Computed values

Task: estimate the HSE12+SOC result for Mo5NbRh2 (P-4m2).
Answer: mean density of states in a window of roughly ±0.2 eV centred on EF 0.817 states/eV per atom

Task: estimate the TM result for cubic MnNi₇ (Fm3̄m).
Answer: mean density of states in a window of roughly ±0.2 eV centred on EF 1.028 states/eV per atom, electron spin polarization in an energy window around EF -62.44 % and max. atomic spin moment ms 3.298 Bohr magnetons

Q: What does LDA (VWN) give for Hg2SeTe (R3m)?
A: The mean density of states in a window of roughly ±0.2 eV centred on EF is 0.501 states/eV per atom and the mean Fermi velocity ⟨vF⟩ is 4.972 10⁵ m/s.

Task: estimate the SCAN result for trigonal InAl₂NAs₂ (P3m1).
Answer: mean density of states in a window of roughly ±0.2 eV centred on EF 0.096 states/eV per atom

Q: What does optB86b-vdW give for rhombohedral PtNi (R3̄m) (+1% (112̄0) biaxial strain)?
A: The mean density of states in a window of roughly ±0.2 eV centred on EF is 1.520 states/eV per atom, the mean Fermi velocity ⟨vF⟩ is 3.213 10⁵ m/s, the electron spin polarization in an energy window around EF is -65.36 % and the max. atomic spin moment ms is 0.761 Bohr magnetons.
Experiment gives unstrained Ni0.5Pt0.5 (alloy, Fm-3m) an ordered moment of 0.28 μB (for Ni, magnetic diffuse neutron scattering).

Q: What does HSE06 give for tetragonal Ir₄PdPt₃ (I4/mmm)?
A: The mean density of states in a window of roughly ±0.2 eV centred on EF is 0.921 states/eV per atom, the G_VRH is 140.6 GPa, the Young's modulus E in the Hill approximation is 368.2 GPa, the stiffness matrix element C11 is 464.0 GPa, the stiffness matrix element C12 is 242.3 GPa and the stiffness matrix element C13 is 255.1 GPa.

Q: What does r2SCAN+D3(BJ) give for NbS2 (R-3m)?
A: The mean density of states in a window of roughly ±0.2 eV centred on EF is 0.612 states/eV per atom and the mean Fermi velocity ⟨vF⟩ is 4.414 10⁵ m/s.

Q: What does LDA give for trigonal Zr₂RuVN₄ (P3m1) (at the lattice parameters of Zr₂NbVN₄)?
A: The mean density of states in a window of roughly ±0.2 eV centred on EF is 0.511 states/eV per atom.